DFT results

DFT (PBEsol) gives hexagonal ZnSe(10-10) (6.9 Å film) an electron affinity of 3.83 eV. When ZnSe (F-43m) is measured, the electron affinity is 4.09 eV (300 K).
PET-OMat-S (machine-learned potential) predicts that Sn substituting for Sb (next to 1 Al and 3 Ga) in GaAl2Sb3 in P3m1 (1 in 12) has a substitution energy of 0.58 eV.
r2SCAN meta-GGA predicts that W substituting for Mo in MoB in C2/c (1 in 14) has a lattice constant a of 3.153 Å, a lattice constant b of 8.495 Å, a lattice constant c of 3.086 Å, a mean distance from the doped site to its 7 nearest neighbours of 2.354 Å and a change in volume per atom of 0.031 %.
r2SCAN meta-GGA gives a neutral interstitial oxygen atom (O_i) in Ta6CN2 in P312 (27-atom cell) a largest shift of a host atom of 0.062 Å.
SevenNet-0 (machine-learned potential) gives a neutral strontium vacancy (VSr) in SrI2 in Pnma (24-atom cell, Sr-rich) a formation energy of 4.64 eV.
DFT (PBEsol) gives nitrogen at the oxygen position (NO) (site 3 of 3) in SiO2 in Ima2 (12.5% N) a lattice constant a of 10.07 Å, a lattice constant c of 5.138 Å, a mean distance from the doped site to its 2 nearest neighbours of 1.700 Å and a change in volume per atom of 1.506 %.
HSE06@PBE predicts that the (100) surface of YNbO4 in P21 (10.2 Å film) has a calculated band gap of 4.66 eV. Experimentally, bulk YNbO4 (monoclinic fergusonite, C2/c) has a band gap of 4.56 eV (powder, 300 K, diffuse reflectance).
DFT (PBEsol) gives TaMoC2 in P-6m2 a density of states within about 0.4 eV of the Fermi level of 0.490 states/eV per atom.